Sr2GaNbO6 (space group Fm-3m)
functional: HSE06
calculated band gap: 4.9 eV
observed: Sr2GaNbO6 (I4/m): band gap = 3.8 eV (powder, diffuse reflectance)

ordered Rb0.5Na0.5O4I (space group R-3m)
functional: PBEsol
density: 3.881 g/cm³
lattice constant a: 5.963 Å
mean distance from the Rb site to its 2 nearest neighbours: 2.854 Å